Computed values

sinoite (disilicon dinitride oxide), +2.4% [100] uniaxial strain by LDA -> first-shell Si bond distance (max.) 1.730 Å, strain averaged over the two transverse directions -0.565 %
GeWO5 in No. 107 by PBE (remark: doubtful) -> directionally averaged hole effective mass (harmonic mean) 1.461 m_0
AgCo in No. 187, spin-unpolarized by PBE -> total energy with respect to the ferromagnetically initialised solution 396.2 meV per Co atom
Zn3PSb in No. 25, +2.4% biaxial strain in (001), no Poisson relaxation by PBEsol -> mean nearest-neighbour distance 2.532 Å, shortest Sb–neighbor distance in the first coordination shell 2.697 Å, first-shell Sb bond distance (max.) 2.741 Å
CoSi in P4/mmm by SCAN -> magnetic moment 0.37 μ_B/atom
InScN2 in No. 166 by PET-OMat-S (machine-learned potential) -> stiffness matrix element C44 74.32 GPa, isotropic Poisson ratio (VRH) 0.273, speed of sound (longitudinal, polycrystalline) 6.899 km/s, transverse acoustic velocity vT in polycrystalline form 3.856 km/s, θD from the mean sound velocity 553.9 K
sodium indate in No. 166 by PBEsol -> calculated density 5.659 g/cm^3, mean nearest-neighbour distance 2.267 Å, a-axis length 3.245 Å, lattice parameter c 16.39 Å, average In-site bond length (6 nearest neighbors) 2.210 Å [observed: a = 3.235, c = 16.35 Å (CsCl2I type)]
Ge3Si3N8 in No. 5 by PBE -> electron band mass 0.37 m_0
NbTaSb2 in No. 44 by MACE-MPA-0 (machine-learned potential) -> min. optical phonon freq. at Γ (imag. as negative) 99.67 cm⁻¹
AgNi4Co2Fe in No. 25 by MACE-MPA-0 (machine-learned potential) -> isotropic shear modulus μ (Hill approximation) 81.15 GPa, E_Hill 211.3 GPa, isotropic Poisson ratio (VRH) 0.302, speed of sound (longitudinal, polycrystalline) 5.652 km/s, transverse acoustic velocity vT in polycrystalline form 3.010 km/s, θD from the mean sound velocity 437.7 K
Mn3PO4F3 in R3 by PBE+U -> largest single-site spin moment (m_max) 4.640 μ_B
Sn3GeSe4 in Cm by LDA (remark: without LO-TO splitting) -> highest Γ-point phonon frequency 160 cm⁻¹
Ni9PtFeMn in No. 99, [001], [110] shear strain component = +1.5% by PBEsol -> DOS within ~0.4 eV of EF 1.139 states/eV per atom, electron spin polarization in an energy window around EF -34.43 %, largest single-site spin moment (m_max) 3.206 μ_B, energy relative to the unstrained structure 1.112 meV/atom, σ_shear 2.145 GPa
theta-aluminum oxide by rigid-ion Morse (force field) -> cell volume per atom 8.9 Å3/atom [observed: volume 9.37 Å³/atom (diffraction)]
Mo2Ti2ZrN5 in No. 12 by PBE -> cell volume per atom 10.4 Å3/atom
CuAgCl2 in No. 166, at 16 GPa by GFN1-xTB (tight binding) -> cell volume per atom 16.0 Å3/atom